Within r²SCAN, tetragonal Hf2ZrTiO8 in P-42m, no. 111 (under biaxial strain of -0.5% in the (001) plane) is found to have an effective mass of electrons of 2.07 m₀.
triclinic C18H12N4 in P-1, no. 2 (P = 1 GPa) was studied in rVV10, where its effective mass of electrons equals 0.97 m₀.
Ba2ScAgO4 in P4/mmm was studied in r²SCAN, where its effective mass of electrons equals 1.54 m₀.
CO2 in Pbcn (at 1.5 GPa) was studied in rVV10, where its effective mass of electrons equals 0.73 m₀.
When InGaP2 (alloy, F-43m) is measured, the electron mass is 0.092 m_e (film, optically detected cyclotron resonance). CuAu-ordered InGaP2 in P-4m2 (-1.2% biaxial strain in the (001) plane) was studied in LDA, where its effective mass of electrons equals 0.07 m₀.
Within HSE06, half-Heusler TiPtGe in F-43m (+0.75% uniaxial strain along [110]) (remark: doubtful) is found to have an effective mass of electrons of 1.56 m₀.
Within LDA, orthorhombic Zn2Pb2SSe2Te in Amm2, no. 38 (remark: doubtful) is found to have an effective mass of electrons of 0.30 m₀.
orthorhombic SnGe2SiO8 in Cmmm, no. 65 (+0.8% axial strain in the [010] direction) was studied in GGA-PBEsol, where its effective mass of electrons equals 0.25 m₀.
Within r2SCAN+rVV10+SOC, hexagonal ScInS2 in P6_3/mmc, no. 194 (under biaxial strain of +1% in the (10-10) plane) is found to have an effective mass of electrons of 0.43 m₀.
Within HSE06, cubic Ca6HfS8 in Fm-3m, no. 225 (+3% [111] uniaxial strain, lateral dimensions fixed) is found to have an effective mass of electrons of 0.57 m₀.
MgS in Cmcm was studied in rev-vdW-DF2, where its effective mass of electrons equals 0.52 m₀.
Within HSE06+D3, C8H8I4 in P21/c (on the lattice of C8H8Br4) is found to have an effective mass of electrons of 1.41 m₀.
Measurements on SiO2 (amorphous) find an electron mass of 0.5 m_e (film, tunnelling effective mass, thermally grown thin oxide, Fowler-Nordheim tunnelling). SiO2 in I4/m was studied in r²SCAN, where its effective mass of electrons equals 0.45 m₀.
Within r2SCAN+D3(BJ), monoclinic C10H4Br2N4S4 in P2_1/c, no. 14 (P = 1 GPa) is found to have an effective mass of electrons of 1.61 m₀.
Within GGA-PBEsol, triclinic K4In4As3P in P1, no. 1 is found to have an effective mass of electrons of 0.17 m₀.
In the lab, Nb2O5 (α) shows an electron mass of 4 m_e (oxygen-deficient, n-type, Seebeck effect). Within optB86b-vdW, N-Nb2O5 (under biaxial strain of +3% in the (100) plane) is found to have an effective mass of electrons of 0.66 m₀.